{"formula": "Ag₂BrI(112̄0) surface", "sg": "R3m, rhombohedral", "case": "6.7 Å film", "xc": "PBE", "CBM depth below vacuum [eV]": 3.76}
{"formula": "SnGeSb2Se2Te3", "sg": "Cm", "case": "(010) surface, 11.8 Å film", "xc": "rev-vdW-DF2", "E_vac − E_VBM [eV]": 4.67}
{"formula": "tetragonal LaVO4", "sg": "I41/amd", "case": "Zr substituting for V, 1 in 6", "xc": "PBE", "largest local magnetic moment (spin contribution) [μB]": 0.106}
{"formula": "zinc-blende AlP", "sg": "F-43m", "case": "(110) surface, 15.5 Å film", "xc": "revPBE+D3(BJ)", "remark": "doubtful: it includes the strain energy of another functional's geometry", "surface energy [J/m^2]": 1.32}
{"formula": "ZnAlInSe4", "sg": "I-4", "case": "neutral Al-on-In antisite, 35-atom cell", "xc": "HSE06@PBE", "calculated largest energy gap near the Fermi level [eV]": 2.607, "calculated energy separation between the highest filled and lowest empty states [eV]": 2.607}
{"formula": "indium monotelluride", "sg": "P6₃/mmc, hexagonal", "case": "2D sheet, 1 layer", "xc": "r2SCAN", "remark": "doubtful: it includes the strain energy of another functional's geometry", "formation energy from the elements [eV per atom]": -0.47}
{"formula": "dhcp silver", "xc": "SCC-DFTB (tight binding)", "density of electronic states g(E) within roughly 0.4 eV on either side of the Fermi level [states/eV per atom]": 0.336}
{"formula": "WVS₃Se", "sg": "P3m1, trigonal", "case": "neutral vacancy on the vanadium sublattice, 24-atom cell, from the pure elements", "xc": "LDA", "remark": "doubtful: it includes the strain energy of another functional's geometry", "formation energy [eV]": 5.38}
{"formula": "MoAlB MAB phase", "xc": "r2SCAN", "a [Å]": 3.206, "b [Å]": 13.97, "c-axis lattice parameter [Å]": 3.098, "lab value": "a = 3.199, b = 13.922, c = 3.094 Å (single crystal, 293 K, single-crystal diffraction, on the paper's own axes)"}
{"formula": "Al₄TeSe₂S", "sg": "P3m1, trigonal", "case": "Ge on the Al site (site 4 of 4), under +0.75% of biaxial strain in the (0001) plane (on the ordered crystal's own axes), 1 in 16", "xc": "PBE+D3(BJ)", "remark": "doubtful: the moment doesn't fit the electron count, so bands are partly filled on this k-mesh", "total spin magnetic moment of the cell [μB]": 0.779, "largest local magnetic moment (spin contribution) [μB]": 0.118}
{"formula": "Hf2ZrTiN4", "sg": "C2/m", "xc": "PET-OMat-S (machine-learned potential)", "remark": "without LO-TO splitting", "highest-frequency Γ mode without LO–TO splitting [cm-1]": 546}
{"formula": "TaWS₂Te₂", "sg": "Cm, monoclinic", "case": "2D sheet, 2 layers", "xc": "rev-vdW-DF2", "density of electronic states g(E) within roughly 0.2 eV on either side of the Fermi level [states/eV per atom]": 0.693}
{"formula": "layered LiCoO2", "sg": "R-3m", "case": "(11-20) surface, 7.0 Å film", "xc": "optB86b-vdW", "workfunction [eV]": 4.53, "lab value": "LiCoO2 (R-3m): work function = 4.36 eV (p-type)"}
{"formula": "CaBe₂AsP", "sg": "C2/m, monoclinic", "xc": "r2SCAN", "me* [m₀]": 0.44}
{"formula": "NbMoWReS₈", "sg": "Pmm2, orthorhombic", "xc": "r²SCAN+D3(BJ)", "average distance from Mo to its 6 nearest neighbors [Å]": 2.412}
{"formula": "cesium tetrachloropalladate(II)", "sg": "P4/mmm, tetragonal", "case": "neutral vacancy on the Cs sublattice, 28-atom cell", "xc": "PBEsol", "average outward displacement of the defect's nearest neighbors [Å]": 0.077, "largest atomic shift in the host crystal [Å]": 0.157}
{"formula": "CoPd₂Ni₅Si₈", "sg": "Pm, monoclinic", "xc": "MACE-MPA-0 (machine-learned potential)", "polycrystalline shear modulus in the Voigt-Reuss-Hill approximation [GPa]": 69.64, "VRH-averaged elastic modulus E [GPa]": 182.5, "Voigt-Reuss-Hill Poisson ratio ν_VRH": 0.310, "polycrystalline longitudinal sound velocity [km/s]": 6.259, "vt (polycrystal) [km/s]": 3.282, "Debye temperature ΘD from the average sound velocity [K]": 468.7}
{"formula": "In₂Al₂As₃Sb", "sg": "Amm2, orthorhombic", "xc": "PBEsol", "remark": "doubtful: the gap is so narrow that the bands may be inverted", "me* [m₀]": 0.03}
{"formula": "ZrTi₃N₄", "sg": "C2/m, monoclinic", "xc": "PBEsol", "density of electronic states g(E) within roughly 0.2 eV on either side of the Fermi level [states/eV per atom]": 0.419}
{"formula": "KCaCO3F", "sg": "P-6m2", "case": "(11-20) surface, 7.7 Å film", "xc": "HSE06@PBE", "E_vac − E_VBM [eV]": 7.08}
{"formula": "MgCdSSe(112̄0) surface", "sg": "P3m1, trigonal", "case": "8.3 Å film", "xc": "HSE06@PBE", "E_vac − E_VBM [eV]": 6.91}
{"formula": "SiGe₃N₄O₂", "sg": "P1, triclinic", "xc": "MACE-MPA-0+D3(BJ) (machine-learned potential)", "polycrystalline shear modulus in the Voigt-Reuss-Hill approximation [GPa]": 61.13, "VRH-averaged elastic modulus E [GPa]": 149.5, "max. Γ phonon freq. (computed cell) [cm-1]": 931.8, "alloy formation enthalpy from the Cmc21 parent compounds Ge₂N₂O and Si₂N₂O [meV/atom]": 1.535, "Voigt-Reuss-Hill Poisson ratio ν_VRH": 0.223, "polycrystalline longitudinal sound velocity [km/s]": 6.427}
{"formula": "alpha-quartz SiO2", "sg": "P3221", "case": "(0001) surface, 12.7 Å film", "xc": "PBEsol+D3", "CBM depth below vacuum [eV]": 4.59, "lab value": "SiO2 (amorphous): electron affinity = 0.9 eV (300 K, approximate)"}
{"formula": "Zr2SnPtS8", "sg": "C2/m", "xc": "r2SCAN", "remark": "doubtful: the cell and its end members may not have kept one structure", "alloy formation enthalpy from the Imma parent compounds ZrSnS₄ and ZrPtS₄ [meV/atom]": -6.774}
{"formula": "TaMoGe₂Si₂", "case": "slab cut parallel to the (100) plane, about 8 Å thick (on the ordered crystal's own axes), with C for the outermost Ge", "xc": "PBEsol", "density of electronic states g(E) within roughly 0.2 eV on either side of the Fermi level [states/eV per atom]": 0.520}
{"formula": "Ag₂PAs₂Br", "sg": "Pmn2₁, orthorhombic", "xc": "PET-OMat-S (machine-learned potential)", "mean atomic volume [Å³ per atom]": 25.9}
{"formula": "Ag2Al5", "sg": "R-3m", "case": "neutral Al vacancy (site 2 of 3), 28-atom cell", "xc": "PBEsol", "density of electronic states g(E) within roughly 0.4 eV on either side of the Fermi level [states/eV per atom]": 0.344}
{"formula": "Li₂GaAlO₄(010) surface", "sg": "C2/m, monoclinic", "case": "7.2 Å film", "xc": "PBE", "CBM depth below vacuum [eV]": 3.27}
{"formula": "Cd₃ZnSe₄(010) surface", "sg": "Cm, monoclinic", "case": "8.4 Å film", "xc": "PBEsol+D3(BJ)", "remark": "doubtful: it includes the strain energy of another functional's geometry", "surface energy [J/m^2]": 0.57}
{"formula": "WCrSi₄(100) surface", "sg": "C2/m, monoclinic", "case": "3.8 Å film", "xc": "r2SCAN", "remark": "doubtful", "density of electronic states g(E) within roughly 0.2 eV on either side of the Fermi level [states/eV per atom]": 1.182}
{"formula": "SnBiSbTe4", "sg": "R3m", "case": "sheet, 2 layers", "xc": "LDA", "CBM depth below vacuum [eV]": 4.53}
{"formula": "Ge₃Si(101̄0) surface", "sg": "P6₃mc, hexagonal", "case": "3.5 Å film, hydrogen-capped", "xc": "r²SCAN+rVV10", "E_vac − E_VBM [eV]": 5.09}